{"formula": "AlGaO3", "sg": "R3m", "case": "(0001) biaxial strain, ε = +0.5%", "measured": "AlGaO3 (alloy, R-3c): band gap 6.45 eV (film, XPS energy-loss onset)", "xc": "HSE06@PBE", "theoretical VBM–CBM gap [eV]": 3.65}
{"formula": "Mg3Sb2", "sg": "P-3m1", "case": "P = 2 GPa", "measured": "Mg3Sb2 (P-3m1) at ambient pressure: band gap 0.8 eV", "xc": "HSE06@PBE", "theoretical VBM–CBM gap [eV]": 0.59}